Calculated properties

tetragonal AlNb2Ti (space group P4/mmm, No. 123) | r2SCAN | ΔEf: -0.2 eV atom⁻¹
monoclinic EuLiO6SrTe (space group Pc, No. 7) | r2SCAN | ΔEf: -2.4 eV atom⁻¹
La2Au4Al3Si (space group P-4m2) | r2SCAN | ΔEf: -0.8 eV atom⁻¹
Cu2MnAl Heusler alloy (space group Fm-3m) | r2SCAN | ΔEf: -0.2 eV atom⁻¹
monoclinic GaNi6Rh (space group C2/m, No. 12) | r2SCAN | ΔEf: -0.1 eV atom⁻¹
Sc4Rh2Ag (space group R-3m) | r2SCAN | ΔEf: -0.6 eV atom⁻¹
Ba3SmRu2O9 (space group P63/mmc) | r2SCAN | ΔEf: -2.5 eV atom⁻¹
cubic MnNi4Sc (space group F-43m, No. 216) | r2SCAN | ΔEf: -0.4 eV atom⁻¹
K2FeVS4 (space group Fddd) | r²SCAN+rVV10 | ΔEf: -1.2 eV atom⁻¹
HoNi9In2 (space group P4/mbm) | r2SCAN | ΔEf: -0.2 eV atom⁻¹
hexagonal Co2Sc (space group P6_3/mmc, No. 194) | r2SCAN | ΔEf: -0.3 eV atom⁻¹ [measured: Co2Sc (Fd-3m): formation enthalpy = -97.49 kJ/mol, or -0.3368 eV/atom (powder, direct synthesis calorimetry)]
Ca2Pt3ZnGa4 (space group P-4m2) | r2SCAN | ΔEf: -0.8 eV atom⁻¹